Computed values

* Ti3B3N (Cmcm, orthorhombic): DFT-r2SCAN atomic volume 9.4 A^3/atom
* orthorhombic Sc2Mo3O12: DFT-HSE06 ΔEf -2.54 eV per atom
* double perovskite Ba2ErNbO6: r2SCAN0 (remark: 4f moments left out) magnetization M 0.00 μB per atom
* ThHf2Fe9 (R-3m, rhombohedral): DFT-r2SCAN ρ 10.23 g/cc, energy above the convex hull of competing phases 5 meV atom⁻¹, E_coh per atom 5.18 eV per atom, total DOS at the Fermi energy 0.55 per eV per atom
* ordered Sr0.5Ca0.5O2 (C2, monoclinic): phonons at Γ and the response to a field (r2SCAN+rVV10) εs (AMSET input) 8.2, effective polar optical phonon energy 53 meV
* PbVO3 (P4mm, tetragonal): DFT-r2SCAN (remark: without LO-TO splitting) top zone-centre optical mode 892 cm^-1 [experiment: highest zone-centre phonon 876 cm⁻¹ (powder, unpolarized Raman)]
* Sb2S3 (P21/c): DFT-HSE06 theoretical min. direct gap 2.28 eV [experiment: Sb2S3 (Pnma): smallest direct gap 1.72 eV (single crystal, direct, optical absorption)]
* Mg7Si8O22(O2) (C2/m, monoclinic): DFT-r2SCAN ρ 2.86 g/cc, energy above the convex hull of competing phases 50 meV atom⁻¹, E_coh per atom 5.95 eV per atom